Computed values

formula, symmetry, case, functional, V/N [Å³/atom], measured
EuMnCoAs2, I-4m2, -, SevenNet-0 (machine-learned potential), 17.8, -
β′-ZnAg, "Pm-3m, #221", -, SevenNet-0 (machine-learned potential), 16.3, volume 15.72 Å³/atom (diffraction)
LaNi2As2, "I4/mmm, #139", -, rVV10, 18.2, -
W4Cr, "R-3m, #166", -, r2SCAN, 14.9, -
C15 NbCr2, -, -, PET-OMat-S (machine-learned potential), 14.0, volume 14.13 Å³/atom (diffraction)
Hf2PtNiGe2, "P-4m2, #115", (001) plane strained biaxially by -1%, PET-MAD-S 1.6 (machine-learned potential), 17.7, -
beta-tetraphosphorus pentasulfide, -, -, r²SCAN+D3(BJ), 22.7, volume 23.20 Å³/atom (diffraction)
TbNi4Si, "Cmmm, #65", (001) plane strained biaxially by +1%, PBE, 13.9, -
BeSc2P2S, P-6m2, -, PET-MAD-S 1.6+D3(BJ) (machine-learned potential), 21.0, -
Pb3Pt2S4Se, "Cm, #8", -, PBE, 23.0, -
Ag2TlSe2, I4/mmm, -, PBEsol, 23.0, -
L12 Pt3Ag, Pm-3m, -, r2SCAN, 15.6, volume 14.83 Å³/atom (diffraction)